* ilmenite-type NaNbO3 (space group R-3): HSE06 hybrid DFT calculated band-gap energy 5.8 eV [experiment: NaNbO3 (perovskite, Pbcm): band gap = 3.3 eV]
* LiCr2O4 (space group Fd-3m): r2SCAN meta-GGA calculated band-gap energy 0.0 eV
* NbRe2B (space group Pnma): r2SCAN meta-GGA calculated band-gap energy 0.0 eV
* TlCuAu2S2 (space group P-31m): DD-r2SCANH with spin-orbit coupling calculated band-gap energy 1.6 eV
* RbGeCl3 (space group Ama2): HSEsol calculated band-gap energy 4.5 eV [experiment: RbGeCl3 (P21/m): optical gap = 3.9 eV (powder, UV-visible absorption edge)]
* Mg3TeSe2 (space group R3m): HSEsol calculated band-gap energy 2.5 eV
* LiBeN (space group Pnma): r2SCAN meta-GGA calculated band-gap energy 2.2 eV
* MgF2·5H2O (space group C2/c): DD-r2SCANH calculated band-gap energy 11.4 eV
* NpF3 (space group P63/mmc): r2SCAN meta-GGA calculated band-gap energy 1.6 eV
* ordered SrMg0.5Cd0.5 (space group Fm-3m): r2SCAN meta-GGA calculated band-gap energy 0.0 eV
* CsHoS2 (space group R-3m): GW (G0W0@r2SCAN) (remark: 4f levels left out) calculated band-gap energy 3.8 eV
* Mn2VF6 (space group P-31m): HSE06 hybrid DFT calculated band-gap energy 2.9 eV